Calculated properties

AlTi17O36 [I-4m2] | r2SCAN+U (remark: the magnetic order is undecided) | largest atom-resolved magnetic moment: 0.14 μB | μ_0M_s: 0.02 T | abs((N_↑ − N_↓)/(N_↑ + N_↓)) at EF: 68 %
GdSc23Te12Se24 [#25] | r2SCAN+rVV10 (remark: the magnetic order is undecided) | largest atom-resolved magnetic moment: 6.97 μB | μ_0M_s: 0.05 T | energy advantage of parallel spin alignment over the best alternative arrangement: 0.0 meV per magnetic atom
K12Ti11WS30 [#1] | r2SCANh (remark: the magnetic order is undecided) | largest atom-resolved magnetic moment: 0.80 μB | μ_0M_s: 0.02 T
Fe5B2As [I4/mcm] | r2SCAN (remark: the magnetic order is undecided) | largest atom-resolved magnetic moment: 2.66 μB | μ_0M_s: 0.00 T | abs((N_↑ − N_↓)/(N_↑ + N_↓)) at EF: 0.00 % | energy advantage of parallel spin alignment over the best alternative arrangement: -1 meV per magnetic atom
IrOs2O6 [Pnnm] | r2SCAN (remark: the magnetic order is undecided) | largest atom-resolved magnetic moment: 0.19 μB | μ_0M_s: 0.00 T | abs((N_↑ − N_↓)/(N_↑ + N_↓)) at EF: 0.00 % | energy advantage of parallel spin alignment over the best alternative arrangement: -1 meV per magnetic atom
Ni(BF4)F [P-1] | r2SCAN+U+rVV10 | largest atom-resolved magnetic moment: 1.73 μB | μ_0M_s: 0.00 T | energy advantage of parallel spin alignment over the best alternative arrangement: -7 meV per magnetic atom
Sr23MoSi7PO8 [Pm] | r2SCAN+rVV10 | largest atom-resolved magnetic moment: 2.30 μB | μ_0M_s: 0.00 T | energy advantage of parallel spin alignment over the best alternative arrangement: -26 meV per magnetic atom
Mn8Co6Si4Bi5 [#65] | r2SCAN | largest atom-resolved magnetic moment: 3.82 μB | μ_0M_s: 0.00 T | abs((N_↑ − N_↓)/(N_↑ + N_↓)) at EF: 0.00 % | energy advantage of parallel spin alignment over the best alternative arrangement: -16 meV per magnetic atom
CuGe7V16O48 [#2] | r2SCAN+U (remark: the magnetic order is undecided) | largest atom-resolved magnetic moment: 0.81 μB | μ_0M_s: 0.20 T
Co5Al4Si [#123] | r2SCAN (remark: the magnetic order is undecided) | largest atom-resolved magnetic moment: 0.73 μB | μ_0M_s: 0.18 T | abs((N_↑ − N_↓)/(N_↑ + N_↓)) at EF: 60 % | energy advantage of parallel spin alignment over the best alternative arrangement: 1 meV per magnetic atom
RbCr2Te4 [#166] | r2SCAN+D4 | largest atom-resolved magnetic moment: 3.20 μB | μ_0M_s: 0.00 T | abs((N_↑ − N_↓)/(N_↑ + N_↓)) at EF: 0.00 % | energy advantage of parallel spin alignment over the best alternative arrangement: -13 meV per magnetic atom
Ca5Ir3O12 [#189] | r2SCAN (remark: the magnetic order is undecided) | largest atom-resolved magnetic moment: 0.73 μB | μ_0M_s: 0.08 T | abs((N_↑ − N_↓)/(N_↑ + N_↓)) at EF: 35 % | energy advantage of parallel spin alignment over the best alternative arrangement: -9 meV per magnetic atom
Fe2Al2Ge [C2/m] | r2SCAN | largest atom-resolved magnetic moment: 2.09 μB | μ_0M_s: 0.00 T | abs((N_↑ − N_↓)/(N_↑ + N_↓)) at EF: 0.00 % | energy advantage of parallel spin alignment over the best alternative arrangement: -44 meV per magnetic atom
Sr4Ru3O12 [#148] | r2SCAN | largest atom-resolved magnetic moment: 1.41 μB | μ_0M_s: 0.10 T | abs((N_↑ − N_↓)/(N_↑ + N_↓)) at EF: 100 % | energy advantage of parallel spin alignment over the best alternative arrangement: -89 meV per magnetic atom
CaNi35Zn22Ge6 [#65] | r2SCAN (remark: the magnetic order is undecided) | largest atom-resolved magnetic moment: 0.36 μB | μ_0M_s: 0.01 T | abs((N_↑ − N_↓)/(N_↑ + N_↓)) at EF: 10 % | energy advantage of parallel spin alignment over the best alternative arrangement: 0.0 meV per magnetic atom
TcSn15Ge31Si16O [#1] | r2SCAN (remark: the magnetic order is undecided) | largest atom-resolved magnetic moment: 2.25 μB | μ_0M_s: 0.02 T | energy advantage of parallel spin alignment over the best alternative arrangement: 0.0 meV per magnetic atom
PbGd15O24 [#148] | r2SCAN (remark: the magnetic order is undecided) | largest atom-resolved magnetic moment: 6.86 μB | μ_0M_s: 0.00 T | energy advantage of parallel spin alignment over the best alternative arrangement: -5 meV per magnetic atom
WBO4 [#141] | r2SCAN+U | largest atom-resolved magnetic moment: 0.49 μB | μ_0M_s: 0.00 T | energy advantage of parallel spin alignment over the best alternative arrangement: -43 meV per magnetic atom
Ni4In2RhSbO12 [#146] | r2SCAN+U (remark: the magnetic order is undecided) | largest atom-resolved magnetic moment: 1.67 μB | μ_0M_s: 0.32 T | abs((N_↑ − N_↓)/(N_↑ + N_↓)) at EF: 100 %
Ni8Pt8B [I4/mmm] | r2SCAN | largest atom-resolved magnetic moment: 0.99 μB | μ_0M_s: 0.45 T | abs((N_↑ − N_↓)/(N_↑ + N_↓)) at EF: 49 % | energy advantage of parallel spin alignment over the best alternative arrangement: 35 meV per magnetic atom
vanadyl molybdate [#85] | r2SCAN+rVV10 | largest atom-resolved magnetic moment: 0.62 μB | μ_0M_s: 0.00 T | energy advantage of parallel spin alignment over the best alternative arrangement: -20 meV per magnetic atom; vs lab value: ordered moment = 0.41 μB (for V, 2 K, neutron powder diffraction)
Co2Pt6B [#225] | r2SCAN | largest atom-resolved magnetic moment: 2.46 μB | μ_0M_s: 0.00 T | abs((N_↑ − N_↓)/(N_↑ + N_↓)) at EF: 0.00 % | energy advantage of parallel spin alignment over the best alternative arrangement: -11 meV per magnetic atom
Ni2Ir3Zn3 [#38] | r2SCAN (remark: the magnetic order is undecided) | largest atom-resolved magnetic moment: 0.29 μB | μ_0M_s: 0.07 T | abs((N_↑ − N_↓)/(N_↑ + N_↓)) at EF: 6 % | energy advantage of parallel spin alignment over the best alternative arrangement: 1 meV per magnetic atom
ScTiO3 [R-3] | r2SCAN+U | largest atom-resolved magnetic moment: 0.67 μB | μ_0M_s: 0.00 T | energy advantage of parallel spin alignment over the best alternative arrangement: -1 meV per magnetic atom